Computed values

## rock-salt LaS
r²SCANh results
elastic stiffness constant C33: 204 GPa
elastic stiffness constant C44: 24.3 GPa
elastic stiffness constant C66: 24.3 GPa

## wurtz-stannite AgCd2GaS4
DFT (PBEsol) results
volume: 22.8 Å^3/atom
measured: volume 23.30 Å³/atom (293 K, diffraction)

## Er in P63/mmc
revTPSS results
bulk modulus K: 46 GPa
measured: bulk modulus 46.7 GPa (hexagonal, single crystal, 123 K, adiabatic, from single-crystal elastic constants, Voigt average)

## IrSe2 in No. 62
vdW-DF3-opt2 results
ΔEf: -0.33 eV per atom